Computed values

formula & space group & case & functional & remark & result & expt. \\
\hline
Na2AuPO4 & I-42m & on the lattice of Na2AgPO4 & r2SCAN0+SOC & - & calculated lowest direct bandgap 3.679 eV & - \\
Au4 Hf1 Mn1 & No. 12 & - & SevenNet-l3i5 (machine-learned potential) & - & formation energy per atom -0.38 eV atom⁻¹ & - \\
Cs2 K2 Sb2 Zn1 & No. 166 & - & LDA & without LO-TO splitting & highest optical phonon frequency at Γ 291 cm^-1 & - \\
B1 Ga1 N2 & No. 115 & - & r²SCAN & doubtful: two programs disagree under PBEsol & average κ$_L$ at 300 K 80.02 W/m-K; c-axis lattice thermal conductivity at 300 K 68.46 W/m-K & - \\
As1 Be1 Cs2 P1 Rb2 & No. 160 & (0001) plane strained biaxially by +0.75% & GGA-PBEsol & - & total energy per atom referenced to zero strain 0.441 meV/atom; half-trace of the in-plane stress tensor (compression negative) 0.244 GPa & - \\
Ag1 Al1 Mg1 Te3 & No. 8 & - & HSE & - & calculated bandgap energy 1.57 eV & - \\
Ge3 Si5 & No. 121 & - & HSE & - & min. optical phonon freq. at Γ (imag. as negative) 116.2 cm^-1 & - \\
Ba1 Fe2 N6 Sr1 & No. 225 & - & GGA-PBEsol & - & calculated density 6.204 g cm⁻³; average distance from each atom to its closest neighbor 2.075 angstrom; unit-cell parameter a 7.665 angstrom; average of the 2 shortest interatomic distances from the N site 1.916 angstrom & - \\
Cu2 Sc1 Sn3 & No. 191 & - & GGA-PBEsol & - & formation energy per atom 0.10 eV atom⁻¹ & - \\
Ge1 Mn2 Ni1 & No. 123 & - & SOGGA & - & density of states within about 0.4 eV of the Fermi energy 0.953 states/eV per atom; spin polarisation near the Fermi level -30.83 %; maximum atom-resolved spin moment 2.813 μ_B & - \\
AlB4N5 & R3m & at 5 GPa & PET-OMAD-S (machine-learned potential) & - & mean atomic volume 6.6 Å^3/atom & - \\
Cs1 S2 Y1 & No. 166 & - & PET-OMat-S (machine-learned potential) & - & average κ$_L$ at 300 K 2.939 W/m-K; κ$_{lat}$ ⊥ c at 300 K 3.242 W/m-K; c-axis lattice thermal conductivity at 300 K 2.333 W/m-K; average lattice thermal conductivity of the isotopically pure crystal at 300 K 2.945 W/m-K & - \\
Ba4SrO5 & I4/m & +2.25% shear strain between [110] and [001] & AK13 & - & calculated lowest direct bandgap 3.671 eV & - \\
Al3 Ga2 N5 & No. 44 & at p = 5 GPa & r²SCAN & - & largest N–ligand distance in the first coordination shell 1.947 angstrom; relative volume variation -2.281 % & - \\
HfTiN2O & I4mm & - & PBEsol+U & doubtful & m$_h$* (harmonic average over directions) 0.553 mₑ & - \\
Ag1 Ca1 Cu1 Si2 & No. 119 & at p = 3 GPa & r²SCAN & - & relative volume variation -3.035 % & - \\
In2 La1 N4 Sc1 & No. 12 & - & r²SCAN & - & min. optical phonon freq. at Γ (imag. as negative) 100.4 cm^-1 & - \\
Ba1 H1 Na1 O1 & No. 129 & - & AFQMC & - & atomization energy per atom 3.469 eV atom⁻¹ & - \\
zinc blende AlAs & No. 216 & uniaxial [110] strain of +3%, laterally clamped & AK13 & - & mean high-frequency relative permittivity 7.448; long-wavelength index of refraction (isotropic average) 2.729 & unstrained AlAs (F-43m): electronic permittivity = 8.16 (300 K); unstrained AlAs (zincblende, F-43m): refractive index = 3.3 (about 540-590 nm where possible) \\
Cs6 O1 S2 & No. 164 & - & r²SCAN & - & calculated bandgap energy 2.50 eV & - \\
Al2P2SeS5 & Cm & - & HSE06+D3(BJ) & - & formation energy per atom -0.63 eV atom⁻¹ & - \\
CaNi2GaSi & I4mm & - & GGA-PBEsol & - & mean atomic volume 15.6 Å^3/atom & - \\
Ge1 Te1 & No. 63 & - & rev-vdW-DF2 & - & formation energy per atom 0.01 eV atom⁻¹ & Ge1 Te1 (R3m): formation enthalpy = -49.5 kJ/mol (powder, 298 K) \\
Ni1 O1 & No. 166 & uniaxial [11-20] strain of -2.25%, laterally clamped & WC+U & - & maximum atom-resolved spin moment 1.722 μ_B & unstrained Ni1 O1 (rhombohedral, R-3m): ordered moment = 2 μB (for Ni, neutron diffraction) \\